Simulation summary

crystal & space group & system & method & remark & V/N [Å³/atom] & measured \\
\hline
Ca₄H₆BrCl & C2/m & -1.5% uniaxial strain along [010] & r2SCAN meta-GGA & - & 14.5 & - \\
In₃PtAu₂ & P4/mmm & - & DFT (PBEsol) & - & 18.9 & - \\
Ti₅Co₄Pt & P4/mmm & - & DFT (PBEsol) & - & 13.1 & - \\
Ti₂CN & C2/m & +3% uniaxial strain along [100] & DFT (PBEsol) & - & 9.8 & - \\
RhSn₄ & P3₁21 & +2% biaxial strain in the (11-20) plane & HSE06 hybrid DFT & - & 23.6 & - \\
Ti₂I₅Br & Amm2 & +1% biaxial strain in the (001) plane & HSE06+D3 & - & 36.9 & - \\
Ge4SnSTe4 & R-3m & - & PET-OMAD-S (machine-learned potential) & - & 25.2 & - \\
VPO₅ & P4₂/mbc & -1% uniaxial strain along [001] & DFT (PBEsol) & - & 13.1 & unstrained VPO5 (Pnma): volume = 11.87 Å³/atom (diffraction) \\
Ta5Cr4 & I4/mmm & - & r2SCAN meta-GGA & - & 15.1 & - \\
AlBN₂ & Pmma & - & rev-vdW-DF2 & - & 11.7 & - \\
Ti₂W₂AgCu₅ & P4mm & - & PET-OMat-S (machine-learned potential) & - & 14.4 & - \\
Sc₂Ag₂Cu₂InGa & P4̄m2 & - & r²SCAN+SOC & - & 16.9 & - \\
Cu₃IrIn₈ & Pm3̄m & at 1.5 GPa & HSE06 hybrid DFT & - & 20.9 & - \\
Sn4S2SeTe & R3m & - & r2SCAN meta-GGA & - & 27.5 & - \\
HfV₂N & P4/nmm & - & r²SCAN+SOC & - & 12.7 & - \\
LaCu6As2 & P4/mmm & - & DFT (PBEsol) & - & 15.2 & - \\
AgBC₄N₄ & P4̄3m & at 1.5 GPa & DFT (PBEsol) & - & 17.8 & - \\
Mo₂CrN & P6₃/mmc & - & DFT (PBEsol) & - & 12.1 & - \\
OsSb₆O₁₂ & R3̄ & - & rev-vdW-DF2 & doubtful: two programs disagree under rev-vdW-DF2 & 14.8 & - \\
AlInCr₂O₈ & P3̄m1 & - & r2SCAN meta-GGA & - & 14.2 & - \\
TiHf₂S₅Se & Cm & - & r²SCAN+D3(BJ) & - & 21.7 & - \\
O1-NiO₂ & - & -0.8% uniaxial strain along [1-100] & optB88-vdW & doubtful: it relaxed to a cell whose proportions differ from the given one's by over 8% & 9.9 & - \\
Pb₂Sc₂O₅ & P4/mmm & - & mBEEF & - & 15.0 & - \\
YAuTe₂ & P3̄m1 & - & PET-OMat-S+D3(BJ) (machine-learned potential) & - & 27.0 & - \\